Formula & Space group & System & Theory & Remark & Result & observed \\
\hline
zinc-blende BeSe & F-43m & - & PET-OMat-S (machine-learned potential) & - & mean κ$_{lat}$ (T = 300 K) 110.0 W m-1 K-1; mean phonon thermal conductivity κ$_{ph}$ at 300 K, excluding phonon-isotope scattering 268.7 W m-1 K-1 & - \\
tetragonal TiIr$_{2}$Au & P4/mmm & same cell size and shape as TiIr$_{2}$Cu & DFT (PBEsol) & - & density of states N(E) averaged over approximately E$_{F}$ ± 0.2 eV 0.539 states/eV per atom; average band velocity magnitude at E$_{F}$ 4.493 10⁵ m/s; ħω_p (directional average) 5.038 eV; basal-plane Drude plasma energy ħω_p 5.242 eV; c-axis Drude plasma frequency 4.603 eV; directionally averaged resistivity–mean free path product 10.12 10⁻¹⁶ Ω m² & - \\
tetragonal CsRb$_{3}$Pd$_{2}$H$_{8}$ & P$\bar{4}$ & - & DFT (PBEsol) & - & bulk modulus 14 GPa & - \\
SnGeSe4 & C2 & -1% uniaxial strain along [100] & HSE06 hybrid DFT & - & V/N 30.9 Å3/atom & - \\
tetragonal Sr$_{2}$Sc$_{2}$O$_{5}$ & P4/mmm & - & DFT (PBEsol) & - & bulk modulus 122 GPa & - \\
cubic PdGaAl & F$\bar{4}$3m & - & r2SCAN meta-GGA & doubtful: two programs disagree under PBEsol & electron-phonon coupling strength λ 0.552 & - \\
HgPb3Se3Te & R3m & at 2 GPa & GFN1-xTB (tight binding) & without LO-TO splitting & highest Γ-point phonon frequency 159 1/cm & - \\
4H-stannic sulfide & - & +4.5% equibiaxial strain in (0001), other strain components zero & evGW0@r2SCAN & - & theoretical electronic band gap 2.16 eV & unstrained SnS2 (4-layer polytype, P63mc): band gap = 2.22 eV (optical absorption) \\
monoclinic InGaBr$_{6}$ & C2 & - & HSE06+D3(BJ) & without LO-TO splitting & highest Γ-point phonon frequency 226 1/cm & - \\
tetragonal GaAl$_{4}$P$_{5}$ & I$\bar{4}$ & +1% equibiaxial strain in (110), other strain components zero & DFT (PBEsol) & - & frequency of the lowest Γ-point optical mode (negative values denote imaginary frequencies) 132.0 1/cm; average electronic part of the relative permittivity 8.784; mean long-wavelength refractive index 2.964 & - \\
Fe2CoGe & P4/mmm & -1% biaxial strain in the (100) plane & r2SCAN meta-GGA & - & V/N 12.1 Å3/atom & - \\
trigonal MgCd$_{2}$STe$_{2}$ & P3m1 & - & r2SCAN meta-GGA & - & elastic stiffness c13 28.88 GPa; elastic stiffness c33 76.05 GPa; elastic stiffness c44 12.72 GPa; Poisson's ratio (Voigt–Reuss–Hill average) 0.343; polycrystalline P-wave velocity 3.647 km/s; aggregate shear-wave velocity V$_{S}$ 1.784 km/s & - \\
rhombohedral Sr$_{4}$Te$_{3}$ & R$\bar{3}$m & 1.5 GPa & HSE06 hybrid DFT & - & V/N 39.2 Å3/atom & - \\
orthorhombic strontium dioxide & Cmcm & under uniaxial strain of +2.25% in the [001] direction & DFT (PBEsol) & - & strain energy E$_{s}$ 3.775 meV per atom; axial stress under uniaxial loading (tensile positive) 3.055 GPa & - \\
NiPt3Co4 & C222 & - & DFT (PBEsol) & - & total magnetic moment per atom 1.10 Bohr magnetons per atom & - \\
CaPdCu4 & F-43m & - & DFT (PBEsol) & - & frequency of the lowest Γ-point optical mode (negative values denote imaginary frequencies) 94.50 1/cm & - \\
trigonal Nb$_{3}$SnS$_{8}$ & P$\bar{3}$m1 & - & optPBE-vdW & doubtful: the cell and its end members may not have kept one structure & ΔE$_{mix}$ vs. P$\bar{3}$m1 SnS$_{2}$ and P$\bar{3}$m1 NbS$_{2}$ 60.34 meV per atom & - \\
In7PAs6 & R3m & at 4 GPa & DFT (PBEsol) & - & frequency of the lowest Γ-point optical mode (negative values denote imaginary frequencies) 23.62 1/cm & - \\
cubic Y$_{3}$AlO & Pm$\bar{3}$m & - & LDA (VWN) & - & density of states N(E) averaged over approximately E$_{F}$ ± 0.2 eV 0.581 states/eV per atom & - \\
trigonal RbCdBiI$_{6}$ & P312 & - & HSE06 hybrid DFT & - & theoretical lowest direct band-gap energy E$_{dir}$ 3.606 eV & - \\
cubic MgTaZn$_{2}$ & Fm$\bar{3}$m & - & HSE06 hybrid DFT & without LO-TO splitting & highest Γ-point phonon frequency 263 1/cm & - \\
tetragonal ScHfZnIn & P4mm & - & DFT (PBEsol) & without LO-TO splitting & highest Γ-point phonon frequency 208 1/cm & - \\
tetragonal SrPtTe & I4$_{1}$md & - & PET-OMat-S (machine-learned potential) & without LO-TO splitting & highest Γ-point phonon frequency 166 1/cm & - \\
monoclinic Rb$_{2}$Li$_{2}$ThO$_{4}$ & C2/m & +2.25% equibiaxial strain in (010), other strain components zero & r2SCAN+D3(BJ)-ATM & - & strain energy E$_{s}$ 6.738 meV per atom; direction-averaged in-plane stress σ$_{ip}$ (positive for tension) 2.836 GPa & - \\
tetragonal NiSn$_{2}$ & I4/mcm & - & r2SCAN+rVV10 & - & V/N 18.5 Å3/atom & - \\
ZrPd2Mg & Fm-3m & - & HSE06 hybrid DFT & without LO-TO splitting & highest Γ-point phonon frequency 261 1/cm & - \\
rhombohedral Ge$_{3}$Si$_{7}$ & R3m & under biaxial strain of -0.75% in the (0001) plane & AM05 & - & V/N 20.7 Å3/atom & - \\
orthorhombic LaAgPt$_{2}$Al$_{2}$ & Cccm & - & DFT (PBEsol) & - & Hill shear modulus 59.03 GPa; VRH Young's modulus 154.5 GPa; frequency of the highest optical mode at Γ in the computed cell 364.7 1/cm; Poisson's ratio (Voigt–Reuss–Hill average) 0.308; polycrystalline P-wave velocity 4.531 km/s; aggregate shear-wave velocity V$_{S}$ 2.385 km/s & - \\
orthorhombic TiIrGeSi & Cmmm & - & PBEsol+DMFT & - & theoretical electronic band gap 0.00 eV & - \\
tetragonal NbAg & P4/nmm & - & HSE06 hybrid DFT & - & V/N 17.7 Å3/atom & - \\
triclinic LiAgIn$_{2}$Se$_{3}$Te & P1 & - & PET-MAD-S 1.6 (machine-learned potential) & without LO-TO splitting & highest Γ-point phonon frequency 331 1/cm & - \\
rhombohedral ZnIn$_{2}$SnO$_{6}$ & R3 & under uniaxial strain of +1.2% in the [0001] direction & DFT (PBEsol) & - & V/N 12.1 Å3/atom & - \\